PBE predicts that hexagonal La<sub>2</sub>O<sub>2</sub>S (space group P-3m1) ((0001) biaxial strain, ε = +2.4%) has a directionally averaged hole effective mass (harmonic mean) of 1.999 m_0.
In the lab, ScAs (Fm-3m) shows a resistivity of 219 μΩ cm (powder, 300 K, four-lead). PBEsol gives rock-salt ScAs (space group Fm-3m) a room-temperature resistivity of 14.1 micro-ohm cm.